DFT results

4H-SiC, biaxial ε$_∥$ = +2.4%, (0001) plane; DFT (PBE); volume: 10.9 Å³/atom; vs measured: unstrained SiC (R3m): volume 10.33 Å³/atom (diffraction)
Sr$_2$AlTaO$_6$ (#123); DFT (PBE); theoretical band gap: 1.10 eV
Li$_4$MoFe$_3$P$_4$ (#38), biaxial ε$_∥$ = -1%, (100) plane; DFT (LDA); theoretical band gap: 0.00 eV
NaNbO$_3$ (#160); DFT (PBE); volume: 12.8 Å³/atom; vs measured: NaNbO3 (Pbcm): volume 11.88 Å³/atom (diffraction)
TaVSe$_5$ (#107), using the TaNbSe$_5$ cell parameters; DFT (LDA); density of states within about 0.2 eV of the Fermi level: 0.735 states/eV per atom; largest spin moment on one atom: 0.000 μB
Hf$_2$Ti$_3$NbN$_6$ (#12), biaxial ε$_∥$ = -2%, (001) plane; DFT (PBEsol); volume: 10.0 Å³/atom
Cs$_2$AuSbBr$_6$ (#123); DFT (PBEsol); energy of formation: -1.10 eV/atom
ε-Ag$_3$Sn, biaxial ε$_∥$ = +0.8%, (010) plane; DFT (PBE); density of states within about 0.2 eV of the Fermi level: 0.281 states/eV per atom; energy relative to the unstrained cell: 0.851 meV/atom; mean in-plane stress, positive in tension: 0.902 GPa
rutile TiO$_2$ (#136), biaxial ε$_∥$ = +0.75%, (001) plane; Buckingham (force field); volume: 10.2 Å³/atom; vs measured: unstrained TiO2 (P42/mnm): volume 10.41 Å³/atom (diffraction)
In2AlGaAs4 (Pm), +2.25% biaxial strain in the (010) plane; DFT (PBE); energy relative to the unstrained cell: 8.492 meV/atom; mean in-plane stress, positive in tension: 2.401 GPa
ZnCdBi$_4$O$_{12}$ (#6), biaxial ε$_∥$ = +1.6%, (100) plane; RPBE (remark: doubtful: the gap is so narrow that the bands may be crossed or inverted); theoretical band gap: 0.02 eV
Sr$_2$Si (#225), using the Ca$_2$Si cell parameters; r²SCAN+D3(BJ); Poisson's ratio (Hill average): 0.359; longitudinal speed of sound in a polycrystal: 4.830 km/s; transverse speed of sound in a polycrystal: 2.267 km/s; elastic Debye temperature: 244.1 K
CoMg$_2$ (#164); DFT (r2SCAN); net moment: 0.46 μB/atom
BaHg (#221), biaxial ε$_∥$ = +2%, (001) plane; PET-OMat-S (machine-learned potential); energy relative to the unstrained cell: 4.200 meV/atom; mean in-plane stress, positive in tension: 0.864 GPa
RhCo (#187); MACE-MPA-0 (machine-learned potential); volume: 12.9 Å³/atom
B$_2$NP (#115); PW91; volume: 8.9 Å³/atom
sinoite (Si$_2$N$_2$O); DFT (r2SCAN); volume: 11.9 Å³/atom; vs measured: volume 11.82 Å³/atom (diffraction)
LaGaO$_3$ (#74); PBE+D3; mean electron mass: 0.39 m_e
VRuSi (#216); DFT (r2SCAN); density: 6.498 g/cm³; mean distance to the nearest neighbour: 2.463 Å; lattice constant a: 5.689 Å; mean distance from the Ru site to its 8 nearest neighbours: 2.463 Å
Ba2OsInO6 (Fm-3m); DFT (LDA) (remark: not the ground state; doubtful: it includes the strain energy of another functional's geometry); energy of formation: -2.27 eV/atom
BaFCl (#129), using the BaFBr cell parameters; HSE06@PBE; theoretical band gap: 6.90 eV
Ca$_2$ZnN$_2$ (#139), biaxial ε$_∥$ = +2.4%, (001) plane; DFT (PBEsol); hole mass (harmonic mean over directions): 0.767 m_e; energy relative to the unstrained cell: 8.994 meV/atom; mean in-plane stress, positive in tension: 3.750 GPa
Si$_2$COS (#9); DFT (PBEsol); mean electron mass: 0.60 m_e
Y$_3$AlO$_6$ (#146); rSCAN (remark: doubtful: it includes the strain energy of another functional's geometry); energy of formation: -3.69 eV/atom